According to DFT-r2SCAN, CdZn2HgSe4 (space group I-4, tetragonal) has a volume of 26 Å³ per atom. According to PET-MAD-S 1.6+D3(BJ) (machine-learned potential), C20H20S2 (space group P-1, triclinic) (under 0.5 GPa pressure) (remark: doubtful: it relaxed to a cell whose proportions differ from the given one's by over 8%) has a volume of 9 Å³ per atom. Measurements on C20H20S2 (P-1) at ambient pressure find a volume of 10.03 Å³/atom (300 K, diffraction). According to DFT-PBEsol, Au2CdSiS4 (space group I-42m, tetragonal) has a volume of 21 Å³ per atom. According to DFT-PBEsol, BaIr (space group Cmcm, orthorhombic) has a volume of 30 Å³ per atom.